| compound | space group | case | method | volume per atom [Å³/atom] | measured |
|---|---|---|---|---|---|
| K2NaGeOF5 | I4mm | - | MACE-MPA-0+D3(BJ) (machine-learned potential) | 14.4 | - |
| C18H10Cl2O2S2 | P-1 | -2.4% strain applied along the [100] axis | PET-MAD-S 1.6+D3(BJ) (machine-learned potential) | 11.0 | unstrained C18H10Cl2O2S2 (P-1): volume = 11.20 Å³/atom (130 K, diffraction) |
| ZnHfNbC | P2/m | - | r2SCAN+SOC | 15.2 | - |
| Li3Sn | Fm-3m | - | OFR2 | 17.3 | - |
| Magnéli phase Ti9O17 | - | - | PET-OMat-S (machine-learned potential) | 10.8 | volume = 10.45 Å³/atom (diffraction) |
| WRe2S2Se4 | P3m1 | - | r2SCAN+D3(BJ) | 19.7 | - |
| In2Al5As4P3 | R3m | under 1 GPa | PET-OMat-S (machine-learned potential) | 23.6 | - |
| NaLaTa2O6 | Fm-3m | - | DFT-PBEsol | 12.7 | - |